Co (Fm-3m) was studied in DFT (PBE), where its C12 equals 172.6 GPa, its C44 equals 144.5 GPa, its maximum local spin moment equals 1.669 μ_B, its Hill-averaged Poisson ratio equals 0.295, its speed of sound (longitudinal, polycrystalline) equals 6.205 km s⁻¹ and its speed of sound (shear waves, polycrystal) equals 3.348 km s⁻¹. Experimentally, Co (Fm-3m) has a C12 of 160 GPa (298 K), a C44 of 92 GPa (298 K) and a Poisson's ratio of 0.337 (β (fcc), 298 K). Experimentally, Co (P63/mmc) has a longitudinal speed of sound of 5.73 km/s (298 K) and a transverse speed of sound of 3.049 km/s (298 K). Experimentally, Co (cubic close-packed (fcc), nanocrystalline, Fm-3m) has an ordered moment of 1.8 μB (film, 21.6 nm, for Co, 300 K, SQUID magnetometry). Ni (Fm-3m) was studied in DFT (PBEsol), where its C12 equals 182.8 GPa, its C44 equals 147.2 GPa, its maximum local spin moment equals 0.657 μ_B, its Hill-averaged Poisson ratio equals 0.297, its speed of sound (longitudinal, polycrystalline) equals 6.271 km s⁻¹ and its speed of sound (shear waves, polycrystal) equals 3.372 km s⁻¹. In the lab, it shows a C12 of 154.9 GPa (fcc, 298 K), a C44 of 124.7 GPa (single crystal, 293 K, adiabatic), an ordered moment of 0.6 μB (fcc, for Ni, 0 K, neutron diffraction), a Poisson's ratio of 0.3 (fcc), a longitudinal speed of sound of 6.04 km/s (polycrystal, 295 K) and a transverse speed of sound of 3 km/s (isotropic).